Calculated properties

When Mg2Al2S3Te2 (space group P-3m1) (at 4.5 GPa) is calculated with HSE06+D3, the length of lattice vector a is 3.830 Å, the length of lattice vector c is 15.39 Å, the density is 3.857 g/cm³, the mean nearest-neighbour (NN) spacing is 2.379 Å, the minimum first-shell coordination distance d_min of Te is 2.576 Å and the longest Te bond length in the first coordination shell is 2.576 Å.
When L12 Ni3Pd (space group Pm-3m) is calculated with DFT-LDA, the Debye temperature ΘD from the average sound velocity is 460.4 K.
We ran HSE06 hybrid DFT on Mg3SSe2 (space group Immm) and found that its calculated direct gap Eg,dir is 2.902 eV.
We ran GGA-PBEsol on Zr2PdN (space group R-3m) and found that its formation energy is -1.16 eV per atom.
When KTlO2 (space group P-3m1) is calculated with GGA-PBEsol, the CBM effective mass is 0.30 mₑ.
We ran HSE06 hybrid DFT on Rh3Sn (space group Fmmm) and found that its atomic volume is 14.9 Å3/atom.
We ran MACE-MPA-0 (machine-learned potential) on NaHgSbTe4 (space group I-4) (remark: doubtful: it relaxed to a cell whose proportions differ from the given one's by over 8%) and found that its bulk elastic modulus is 10 GPa.
When Ba2ScZrO6 (space group Fm-3m) is calculated with r2SCAN meta-GGA (remark: without LO-TO splitting), the highest optical phonon frequency at Γ is 744 cm^-1.
We ran GGA-PBEsol on Ir4As4Se3S (space group R3) and found that its Debye temperature ΘD from the average sound velocity is 406.0 K.
We ran rVV10 on HfZrSe3Te (space group P3m1) (-0.75% uniaxial strain along [1-100]) and found that its atomic volume is 27.1 Å3/atom.
We ran r2SCAN+D3(BJ) on Ti3Sn2S5Se5 (space group P3m1) (remark: without LO-TO splitting) and found that its highest optical phonon frequency at Γ is 357 cm^-1.
When TlSbTeO6 (space group P312) is calculated with DFT-LDA (remark: without LO-TO splitting), the highest optical phonon frequency at Γ is 659 cm^-1.
When Nb4InC2Se (space group P-6m2) is calculated with GGA-PBEsol, the room-temperature resistivity is 22.8 micro-ohm cm.
When AuCuAl2O4 (space group P-6m2) is calculated with PET-MAD-S 1.6 (machine-learned potential), the lowest ω_opt(Γ) (< 0 if imaginary) is 77.53 cm^-1, the lattice thermal conductivity (κxx + κyy + κzz)/3 at 300 K is 33.98 W/m-K, the 300 K lattice thermal conductivity (LTC) transverse to the c axis is 39.57 W/m-K, the c-axis lattice thermal conductivity at 300 K is 22.79 W/m-K and the mean κ_lat of the monoisotopic crystal at T = 300 K is 34.23 W/m-K.
We ran r2SCAN+D3(BJ)-ATM on Al2Se5 (space group I4/m) (-0.5% biaxial strain in the (001) plane) (remark: without LO-TO splitting) and found that its highest optical phonon frequency at Γ is 418 cm^-1.
When ilmenite-type ZnSiO3 (space group R-3) (at 5 GPa) is calculated with r2SCAN+D3(BJ), the atomic volume is 8.7 Å3/atom. Experiment gives ZnSiO3 (C2/c) at ambient pressure a volume of 11.05 Å³/atom (diffraction).
When Ta2MoSi (space group P4_2/mmc) is calculated with LAK (remark: doubtful: it includes the strain energy of another functional's geometry), the formation energy is -0.30 eV per atom.
When K2GaBC2 (space group C2/m) is calculated with r2SCAN meta-GGA, the formation energy is 0.34 eV per atom.
When SrIr2B2N (space group I4/mmm) (at 5 GPa) is calculated with r2SCAN meta-GGA (remark: without LO-TO splitting), the highest optical phonon frequency at Γ is 1189 cm^-1.
We ran r2SCAN meta-GGA on RbIBr2 (space group R-3m) (remark: doubtful) and found that its hole conductivity effective mass (directional harmonic mean) is 2.083 mₑ.
We ran r2SCAN+SOC on LiZn2GaPb (space group I-4m2) and found that its electronic density of states near the Fermi level (within about 0.2 eV) is 0.308 states/eV per atom.
When cubic HgTe (space group F-43m) (+2% uniaxial strain along [111]) is calculated with SG4, the lowest ω_opt(Γ) (< 0 if imaginary) is 106.2 cm^-1.
When VCo3Zn2 (space group P4/mmm) is calculated with HSEsol (remark: without LO-TO splitting), the highest optical phonon frequency at Γ is 309 cm^-1.
We ran DFT-LDA on akimotoite (MgSiO3) (space group R-3) and found that its formation energy is -3.10 eV per atom. In the lab, it shows a formation enthalpy of -1486.6 kJ/mol, or -3.0815 eV/atom (ilmenite, 298 K).